First-principles data

Calculations on CaCd2P2 (P-3m1, trigonal) (-0.8% uniaxial strain parallel to [11-20]) with DFT-PBEsol (remark: doubtful) yield a static dielectric constant κ of 21.8.
Calculations on B4N3P (Cm) (+1.5% biaxial strain in the (001) plane, other dimensions held) with DFT-PBEsol yield a static dielectric constant κ of 9.0.
With DFT-PBEsol, we obtain for vacancy-ordered double perovskite Cs2SnCl6 (+1.6% uniaxial strain parallel to [001]) a static dielectric constant κ of 6.2.
Calculations on CaZn3O4 (R3m, rhombohedral) with DFT-PBEsol (remark: doubtful) yield a static dielectric constant κ of 10.1.
Calculations on Ge3Si3N8 (R-3m) with DFT-PBEsol yield a static dielectric constant κ of 13.3.
Calculations on fluoroperovskite CsCaF3 with DFT-PBE yield a static dielectric constant κ of 9.6.
With DFT-PBEsol, we obtain for beta-Si3N4 (+3.6% (0001) biaxial strain, out-of-plane dimension fixed) a static dielectric constant κ of 8.5. In the lab, unstrained Si3N4 (β, P63/m) shows a static permittivity of 7.9 (ceramic, 298 K).
Calculations on HfZrN2F2 (P-4m2, tetragonal) (+2% uniaxial strain parallel to [110]) with DFT-PBEsol yield a static dielectric constant κ of 33.7.
With DFT-r2SCAN, we obtain for ScInN2 (R-3m, rhombohedral) (under 6 GPa pressure) a static dielectric constant κ of 34.8.
With PBEsol+D3(BJ)-ATM, we obtain for GeSiC2 (P-6m2, hexagonal) (-0.5% uniaxial strain parallel to [0001]) a static dielectric constant κ of 22.2.
With r²SCAN+D3(BJ), we obtain for Zr2As3PS12 (Pm, monoclinic) (sheared by +0.75% between the [001] and [010] axes) a static dielectric constant κ of 10.6.
With DFT-PBEsol, we obtain for ringwoodite (Mg2SiO4) (uniaxial [110] strain of -2.4%, laterally clamped) a static dielectric constant κ of 7.5. In the lab, unstrained Mg2SiO4 (forsterite, orthorhombic, Pnma) shows a static permittivity of 6.2.
Calculations on Ge3TiO8 (C2/m) (on the lattice of Ge3SiO8) with DFT-PBEsol yield a static dielectric constant κ of 20.1.
Calculations on BaSnTi2O6 (Amm2, orthorhombic) with DFT-PBEsol (remark: doubtful) yield a static dielectric constant κ of 42.2.
Calculations on Sr2BN2Br (R-3m, rhombohedral) ((0001) biaxial strain, ε = -2%) with DFT-PBEsol yield a static dielectric constant κ of 7.6.
Calculations on InAlP2 (P-4m2, tetragonal) (-1.5% (001) biaxial strain, out-of-plane dimension fixed) with DFT-PBEsol yield a static dielectric constant κ of 11.8.
With DFT-PBE, we obtain for InAlO3 (R32, rhombohedral) a static dielectric constant κ of 13.9.
Calculations on BP (F-43m, cubic) (with the lattice vectors of BAs) with DFT-r2SCAN yield a static dielectric constant κ of 9.0. Experiment gives unstrained BP (F-43m) a static permittivity of 11.
With DFT-r2SCAN, we obtain for ZnTe a static dielectric constant κ of 10.5. Experiment gives ZnTe (F-43m) a static permittivity of 10.4 (cubic, 300 K).
Calculations on Sc2InGaO6 (R3, rhombohedral) (+1.5% uniaxial strain parallel to [1-100]) with DFT-PBEsol yield a static dielectric constant κ of 17.9.
Calculations on NaCl-type RbBr ((001) biaxial strain, ε = +2%) with DFT-PBEsol yield a static dielectric constant κ of 5.8. When unstrained RbBr (NaCl structure, Fm-3m) is measured, the static permittivity is 4.9 (298 K).
Calculations on vacancy-ordered double perovskite Cs2PbCl6 (under 6 GPa pressure) with DFT-PBE (remark: doubtful) yield a static dielectric constant κ of 6.2.
Calculations on PbSi5N8 (R-3m, rhombohedral) with DFT-r2SCAN yield a static dielectric constant κ of 15.7.
Calculations on anatase-type ZrO2 (I41/amd, tetragonal) (+3% (001) biaxial strain, out-of-plane dimension fixed) with DFT-PBEsol yield a static dielectric constant κ of 21.6. Measurements on unstrained ZrO2 (phase not stated) find a static permittivity of 25.